First-principles data

Crystal & Symmetry & Method & Remark & Result & observed \\
\hline
pyrite FeS2 & Pa-3 & vdW-DF2 & - & lattice constant a 5.620 Å & a = 5.416 Å (pyrite, 300 K) \\
alpha-Sn2Pd & - & AM05 & - & lattice constant a 6.485 Å; lattice constant c 24.364 Å & a = 6.491, c = 24.353 Å (diffraction) \\
sillenite-type TiBi12O20 & - & DFT-HSE06 & - & lattice constant a 10.238 Å & a = 10.176 Å (γ, bcc sillenite) \\
AlB2-type CrB2 & P6/mmm & DFT-PBE & - & lattice constant a 2.955 Å; lattice constant c 3.051 Å & a = 2.969 Å (hexagonal) \\
palladium cobaltate delafossite & - & DFT-PBE & - & lattice constant a 2.862 Å; lattice constant c 17.837 Å & a = 2.83, c = 17.743 Å (delafossite) \\
A15 niobium-germanium & - & PBE0 & - & lattice constant a 5.126 Å & a = 5.13 Å (A15) \\
BaPdI4O12 & P1 & r2SCAN+D4 & - & lattice constant a 5.732 Å; lattice constant b 7.304 Å; lattice constant c 8.046 Å; cell angle α 105.48 degrees; cell angle β 93.86 degrees; cell angle γ 112.56 degrees & - \\
Cs2HgSe2 & Pbam & rev-vdW-DF2 & - & lattice constant a 8.257 Å; lattice constant b 10.295 Å; lattice constant c 4.755 Å & a = 8.185, b = 10.33, c = 4.711 Å (single crystal, 100 K, single-crystal X-ray diffraction, on the paper's own axes) \\
Ru2CeSi2 & I4/mmm & r2SCAN+D4 & - & lattice constant a 4.190 Å; lattice constant c 9.675 Å & a = 4.192, c = 9.78 Å (ThCr2Si2 type) \\
Mn3Ta2O8 & I41/a & rev-vdW-DF2 & - & lattice constant a 11.241 Å; lattice constant c 9.804 Å & a = 11.273 Å (tetragonal anion-deficient fluorite-related, 300 K, powder neutron diffraction) \\
SnTl2S3 & C2/m & OFR2 & - & lattice constant a 23.069 Å; lattice constant b 3.842 Å; lattice constant c 7.347 Å; cell angle β 92.32 degrees & - \\
CsCl-type RhHo & - & optB86b-vdW & - & lattice constant a 3.377 Å & a = 3.387 Å (CsCl type) \\
MAX-phase chromium aluminum carbide & - & DFT (LDA) & - & lattice constant a 2.790 Å; lattice constant c 12.477 Å & a = 2.862, c = 12.832 Å (Cr2AlC type) \\
Na2MnGe2Se6 & I4/mcm & DFT-PBE & - & lattice constant a 7.963 Å; lattice constant c 19.168 Å & a = 7.772, c = 19.077 Å (153 K, diffraction) \\
Al3Ni2Ce & P6/mmm & DFT-HSE06 & - & lattice constant a 5.347 Å; lattice constant c 4.010 Å & a = 5.28, c = 4.04 Å (CaCu5 type superstructure) \\
β-triniobium octabromide & - & optB86b-vdW & - & lattice constant a 7.077 Å; lattice constant c 38.816 Å & a = 7.08, c = 38.975 Å (diffraction) \\
Bi4Pb7Se13 & C2/m & LAK & - & lattice constant a 14.647 Å; lattice constant b 4.358 Å; lattice constant c 24.593 Å; cell angle β 96.94 degrees & a = 13.991, b = 4.262, c = 23.432 Å (300 K, on the paper's own axes) \\
CuSe3Br & Pmna & revTPSS & - & lattice constant a 14.344 Å; lattice constant b 4.665 Å; lattice constant c 7.616 Å & a = 14.363, b = 4.488, c = 7.696 Å (diffraction, on the paper's own axes) \\
B2 RuHf & - & DFT-r2SCAN & - & lattice constant a 3.231 Å & a = 3.225 Å (diffraction) \\
Ag8SnSe6 & Pmn21 & HSE06+D3 & it relaxed far from the starting structure & lattice constant a 7.855 Å; lattice constant b 7.695 Å; lattice constant c 10.864 Å & a = 7.917, b = 7.822, c = 11.045 Å (diffraction, on the paper's own axes) \\
tungsten tetrachloride & C2/m & revPBE+D3 & - & lattice constant a 11.615 Å; lattice constant b 6.448 Å; lattice constant c 8.133 Å; cell angle β 131.70 degrees & a = 11.782, b = 6.475, c = 8.062 Å (single crystal, single-crystal X-ray diffraction, on the paper's own axes) \\
lanthanum oxybromide & P4/nmm & revPBE & it relaxed far from the starting structure & lattice constant a 4.110 Å; lattice constant c 11.013 Å & a = 4.14, c = 7.36 Å (PbFCl type) \\
Au2Tm & I4/mmm & RPBE & - & lattice constant a 3.742 Å; lattice constant c 9.074 Å & a = 3.644, c = 8.896 Å (diffraction) \\
neodymium hexaboride & Pm-3m & DFT-PBE & - & lattice constant a 4.133 Å & a = 4.126 Å (CaB6 type, single crystal, X-ray diffraction) \\
defect chalcopyrite ZnGa2Se4 & I-4 & AM05 & - & lattice constant a 5.548 Å; lattice constant c 10.917 Å & a = 5.496, c = 10.99 Å (thiogallate) \\
CrNaSi2O6 pyroxene & - & vdW-DF-cx & - & lattice constant a 9.616 Å; lattice constant b 8.705 Å; lattice constant c 5.270 Å; cell angle β 107.09 degrees & a = 9.572, b = 8.709, c = 5.268 Å (single crystal, single-crystal X-ray diffraction, on the paper's own axes) \\
titanium trisulfide & P21/m & optB86b-vdW & - & lattice constant a 4.972 Å; lattice constant b 3.392 Å; lattice constant c 8.793 Å; cell angle β 97.22 degrees & a = 4.968, b = 3.401, c = 8.81 Å (295 K, powder X-ray diffraction, on the paper's own axes) \\
pyrite-type cobalt diselenide & - & DFT-PBEsol & - & lattice constant a 5.730 Å & a = 5.859 Å \\
L12 Pt3Tm & - & SCAN & - & lattice constant a 4.018 Å & a = 4.042 Å (ordered Cu3Au type) \\
KY(TeO3)2 & Pnma & revPBE+D3 & - & lattice constant a 13.461 Å; lattice constant b 6.073 Å; lattice constant c 8.479 Å & a = 13.563, b = 5.991, c = 8.56 Å (298 K, diffraction, on the paper's own axes) \\
B2 cobalt aluminide & Pm-3m & DFT-PBE & - & lattice constant a 2.853 Å & a = 2.863 Å (B2) \\
rutile germania & - & DFT (LDA) & - & lattice constant a 4.379 Å; lattice constant c 2.865 Å & a = 4.4, c = 2.9 Å (tetragonal) \\